First-principles data

PbH2 in Pnma / GGA-PBEsol (remark: doubtful) / mean electronic dielectric constant ε_∞ 10.51
Li6MoO6 in R-3 / GGA-PBE / enthalpy of formation -2.04 eV/atom
AuAg3 in P6_3/mmc, #194 / r²SCAN (remark: doubtful: it includes the strain energy of another functional's geometry) / enthalpy of formation -0.04 eV/atom
MgBiVO5 in P21/c, +1.6% biaxial strain in the (001) plane / GGA-PBEsol (remark: doubtful) / directionally averaged hole effective mass (harmonic mean) 2.131 m0
Ta2W2C3N in Fmm2, -4.5% biaxial strain in the (001) plane / GGA-PBE / a-axis length 5.477 angstrom / unit-cell edge length b 5.659 angstrom / cell length c 10.57 angstrom / density 15.80 g/cm^3 / average nearest-neighbor distance ⟨d_NN⟩ 2.158 angstrom / smallest first-neighbour distance of nitrogen 2.168 angstrom
2H-WS2 in P6_3/mmc, #194 / rev-vdW-DF2 / compression modulus 64 GPa; vs lab value: bulk modulus = 61 GPa
BaPbHf2O6 in P4/mmm, #123 / PET-OMat-S+D3(BJ) (machine-learned potential) / volume 14.4 Å³/atom
ordered Cd0.5Zn0.5Se in P3m1, #156 / GGA-PBEsol / a-axis length 4.128 angstrom / cell length c 6.839 angstrom / density 5.523 g/cm^3 / average nearest-neighbor distance ⟨d_NN⟩ 2.493 angstrom / smallest first-neighbour distance of zinc 2.440 angstrom / maximum first-shell Zn–neighbour separation r_max 2.495 angstrom
spinel Co3S4, uniaxial strain ε = +0.8% along [001] / PET-MAD-S 1.6 (machine-learned potential) / volume 14.1 Å³/atom; vs lab value: unstrained Co3S4 (Fd-3m): volume = 14.91 Å³/atom (diffraction)
ScInAlN3 in P3m1, -1% biaxial strain in the (0001) plane / GGA-PBEsol / calculated minimum direct band gap 2.091 eV
RbNaLi2Cl6 in P4/mmm, #123, 4.5 GPa / r²SCAN / calculated bandgap 0.00 eV
TiPdSi2 in P21/m, -1.2% biaxial strain in the (100) plane / DFT-LDA / volume 14.2 Å³/atom
Sb2S3, sheet / PW91 / E_vac − E_VBM 5.97 eV
Nb2CN in Pmm2, #25 / r²SCAN / volume 11.2 Å³/atom
Cd2AsI in P3m1 / PET-OMat-S (machine-learned potential) / single-crystal elastic constant C44 1.98 GPa / Poisson's ratio (Hill) 0.430
GaFeO3 in R3c, #161, in the InFeO3 lattice / SCAN / net magnetization 1.00 Bohr magnetons per atom; vs lab value: unstrained GaFeO3 (orthorhombic Pc2_1n, Pna21): saturation moment per atom = 0.09 μB (ceramic, 5 K, vibrating sample magnetometry)
Hf3CN2 in Immm, #71, in the Ti3CN2 lattice / GGA-PBE / average DOS within approximately ±0.2 eV of the Fermi level 0.218 states/eV per atom
LuGa3O6 in Cm, #8, ε_biax = +1.2% in the (010) plane / GGA-PBE / maximum first-shell Lu–neighbour separation r_max 2.266 angstrom / strain component in the direction normal to (010) -0.661 %
SrMn2As2 in P-3m1, +2% biaxial strain in the (0001) plane / DFT-LDA (remark: not the ground state) / net magnetization 0.91 Bohr magnetons per atom
Pt2CuAl6 in I4/mmm, #139, ε_biax = +0.75% in the (001) plane / MACE-MPA-0 (machine-learned potential) / lowest zone-centre optic mode frequency (negative when imaginary) 80.83 cm-1
ScLuTa2O8 in P2 / MACE-MPA-0 (machine-learned potential) / G_VRH 64.02 GPa / modulus of elasticity (Hill average) 169.3 GPa / Poisson's ratio (Hill) 0.322 / polycrystalline P-wave velocity 5.534 km/s / shear sound speed (polycrystalline) 2.834 km/s / Debye temperature Θ_D from the average sound velocity 409.2 K
SnSi3O8 in P-4 / GGA-PBE (remark: doubtful) / directionally averaged hole effective mass (harmonic mean) 4.966 m0
In3P2As in P3m1, #156 / PBE0@PBE / calculated bandgap 1.74 eV
hcp Ni in P6_3/mmc, #194 / r²SCAN / average DOS within approximately ±0.2 eV of the Fermi level 1.509 states/eV per atom / degree of spin polarisation around E_F -81.26 % / maximum local spin moment 0.808 μ_B / total energy with respect to the face-centered cubic phase 47.94 meV atom⁻¹; vs lab value: Ni (fcc, Fm-3m): ordered moment = 0.6 μB (for Ni, 0 K, neutron diffraction)
CoAl3 in Pm-3m, #221, +3% axial strain along [111] at fixed cross-section / GGA-PBEsol / average DOS within approximately ±0.2 eV of the Fermi level 0.392 states/eV per atom / ⟨v_F⟩ 5.351 10⁵ m/s / energy relative to the unstrained structure 7.695 meV atom⁻¹
Ba4Y2ScSbSe10 in Cm, #8 / GGA-PBEsol / volume 28.9 Å³/atom
alpha-CsSnI3, uniaxial strain ε = +2% along [001] / r²SCAN / density 4.248 g/cm^3 / average nearest-neighbor distance ⟨d_NN⟩ 3.387 angstrom / smallest first-neighbour distance of tin 3.115 angstrom / maximum first-shell Sn–neighbour separation r_max 3.184 angstrom / ⟨ε_⊥⟩ -0.216 %
MgSeO in R3 / r²SCAN / directionally averaged hole effective mass (harmonic mean) 1.168 m0
B2 LiMg in Pm-3m, #221 / GGA-PBE / volume 20.1 Å³/atom
V2O2Te in I4_1md, #109, 15 GPa / SCAN / average DOS within approximately ±0.2 eV of the Fermi level 0.697 states/eV per atom / degree of spin polarisation around E_F 50.74 % / maximum local spin moment 1.005 μ_B
ordered AlP0.75As0.25 in R3m, #160 / GGA-PBE / calculated bandgap 1.35 eV
Rb2NaSbI6 in P4/mmm / PBE+D3(BJ) (remark: doubtful: it includes the strain energy of another functional's geometry) / enthalpy of formation -1.20 eV/atom